Calculated properties

V2Mo2O11 (space group C2); r2SCAN+rVV10 (remark: without LO-TO splitting); highest zone-center phonon 1012 cm-1
Ba(SCN)Cl (space group P21/m); DFT-HSE06 (remark: without LO-TO splitting); highest zone-center phonon 2162 cm-1
I₂SeSn₂ (space group P-3m1); r2SCAN+rVV10 (remark: without LO-TO splitting); highest zone-center phonon 150 cm-1
Mg2ZnAsP (space group P2/m); DFT-r2SCAN (remark: without LO-TO splitting); highest zone-center phonon 356 cm-1
AuClO (space group P2₁/c); r2SCAN+D4 (remark: without LO-TO splitting); highest zone-center phonon 660 cm-1
spinel Al₂MgS₄; DFT-r2SCAN (remark: without LO-TO splitting); highest zone-center phonon 424 cm-1
S₂Sb (space group C2/m); DFT-r2SCAN (remark: without LO-TO splitting); highest zone-center phonon 480 cm-1
lithium cobalt aluminum oxide LiCo₄AlO₈ (space group F-43m); DFT-r2SCAN (remark: without LO-TO splitting); highest zone-center phonon 730 cm-1
cubic F₆K₂Si; DFT-r2SCAN (remark: without LO-TO splitting); highest zone-center phonon 733 cm-1 [observed: highest zone-centre phonon 722 cm⁻¹ (cubic, powder, infrared and INS)]
Rb4Nb3SbO12 (space group R-3m); DFT-r2SCAN (remark: without LO-TO splitting); highest zone-center phonon 825 cm-1
C₄O₄Pb (space group C2/m); r2SCAN+rVV10 (remark: without LO-TO splitting); highest zone-center phonon 1811 cm-1
CCdN₂ (space group R-3m); DFT-r2SCAN (remark: without LO-TO splitting); highest zone-center phonon 2040 cm-1